compound & symmetry & functional & remark & result & expt. \\
\hline
ordered TaW₀.₅Mo₀.₅Si₄ & #35 & DFT-PBEsol & - & E_f -0.51 eV atom⁻¹ & - \\
antiperovskite Ca₃PbO & - & DFT-PBEsol & - & calculated density 5.144 g cm⁻³; mean nearest-neighbour distance 2.601 Å; lattice parameter a 4.804 Å; mean bond length at the Ca site for 2-fold coordination 2.402 Å & a = 4.85 Å (single crystal, 295 K, single-crystal X-ray diffraction) \\
ZnNi₃O₄ & #221 & rigid-ion Morse (force field) & not the ground state & transverse elastic wave velocity in the polycrystal 4.100 km s⁻¹; Debye characteristic temperature from elastic data 647.7 K & - \\
PbHgSe₂ & #160 & r2SCAN+D3(BJ) & - & electron band mass 0.29 m_0 & - \\